DFT (r2SCAN) run on SrLi2K2P2 (R-3m) finished: average volume per atom = 29.5 Å³/atom
MEAM (force field) run on L10 PtNi (P4/mmm), [001], [100] shear strain component = +3% finished: strain energy per atom = 3.997 meV atom⁻¹, τ = 3.287 GPa
DFT (LDA) run on C11H17NS3 (P1) finished: calculated minimum direct energy gap = 2.885 eV
DFT-PBEsol run on La2CuO4 (lanthanum cuprate) (Cmce) finished: density of states N(E) averaged over approximately E_F ± 0.4 eV = 0.157 states/eV per atom
DFT (r2SCAN) run on In3GaN2As2 (Pmm2) finished: formation energy per atom = -0.06 eV per atom
DFT-PBEsol run on Zr2LaMg3 (P4/mmm) finished: lowest q = 0 optical phonon frequency ν_opt (minus sign if imaginary) = 65.83 cm-1
hybrid DFT (HSE06) run on Al2GeSe (I-42d) finished: calculated minimum direct energy gap = 2.031 eV, directionally averaged hole effective mass (harmonic mean) = 0.511 m_e
DFT-PBEsol run on Ge2OF2 (P42/nmc) finished: formation energy per atom = -1.67 eV per atom
rigid-ion Morse (force field) run on α-cristobalite silica finished: VRH shear modulus G = 38.92 GPa, E_Hill = 66.31 GPa, C11 = 61.09 GPa, C12 = 8.75 GPa, C13 = -4.99 GPa, C33 = 40.58 GPa; vs experimental value: shear modulus = 39.1 GPa (single crystal, Brillouin scattering), Young's modulus = 65.17 GPa (α-cristobalite, 298 K, isotropic aggregate average from single-crystal elastic constants), C11 = 59.4 GPa (Brillouin scattering), C12 = 3.8 GPa (Brillouin scattering), C13 = -4.4 GPa (single crystal, Brillouin scattering), C33 = 42.4 GPa (single crystal, Brillouin scattering)
hybrid DFT (HSE06) run on TiTa2Si2C5 (P3m1), P3m1 chemical order, 40% hetero-pairs finished: calculated bandgap energy = 0.00 eV
DFT (r2SCAN) run on SnCr2Ag2S6 (C2/m), C2/m chemical order, 67% hetero-pairs finished: highest spin magnetic moment among all atomic sites = 3.018 μ_B
hybrid DFT (HSE06) run on Al4InAs4Sb (R3m) finished: calculated bandgap energy = 1.32 eV
DFT (r2SCAN) run on WYO4 (Cmmm), (010) biaxial strain, ε = -1.5% finished: density of states N(E) averaged over approximately E_F ± 0.2 eV = 0.430 states/eV per atom, direction-averaged in-plane stress σ_ip (positive for tension) = -8.579 GPa
DFT (LDA) run on C12H8N2Te4 (P-1), 0.5 GPa finished: density of states N(E) averaged over approximately E_F ± 0.4 eV = 0.096 states/eV per atom
LAK run on Hf2ZrNbO8 (P-42m) finished: density of states N(E) averaged over approximately E_F ± 0.4 eV = 0.403 states/eV per atom
rSCAN run on Mo2ZrS8 (C2/m) finished: density of states N(E) averaged over approximately E_F ± 0.4 eV = 0.176 states/eV per atom
PET-MAD-S 1.6 (machine-learned potential) run on AlCuSeS (P-4) (remark: without LO-TO splitting) finished: maximum zone-center phonon frequency (no LO-TO splitting) = 427 cm-1
DFT-PBEsol run on Ni2Au3Ba (P6/mmm) finished: C33 = 198.3 GPa, C44 = 60.12 GPa, VRH Poisson's ratio = 0.326, longitudinal acoustic velocity (polycrystalline average) = 3.761 km s⁻¹, S-wave velocity of the polycrystalline material = 1.911 km s⁻¹, Debye temperature from elastic constants = 241.0 K
DFT (r2SCAN) run on In6PAs5 (C222) finished: formation energy per atom = -0.39 eV per atom
HSE06@PBE run on ordered MgS0.5Se0.5 (Fmmm) finished: calculated bandgap energy = 3.04 eV
DFT (r2SCAN) run on LaPdCuGa (R3m) finished: formation energy per atom = -0.60 eV per atom
PET-MAD-S 1.6 (machine-learned potential) run on YScTl2Se4 (P1) finished: S-wave velocity of the polycrystalline material = 2.038 km s⁻¹, Debye temperature from elastic constants = 222.2 K
DFT (r2SCAN) run on Cr4Ge2CN (P-3m1), magnetic moments reversed on every other (11-20) plane finished: average volume per atom = 11.7 Å³/atom
DFT (LDA) run on CuLi4Br5 (R3m) finished: average volume per atom = 22.7 Å³/atom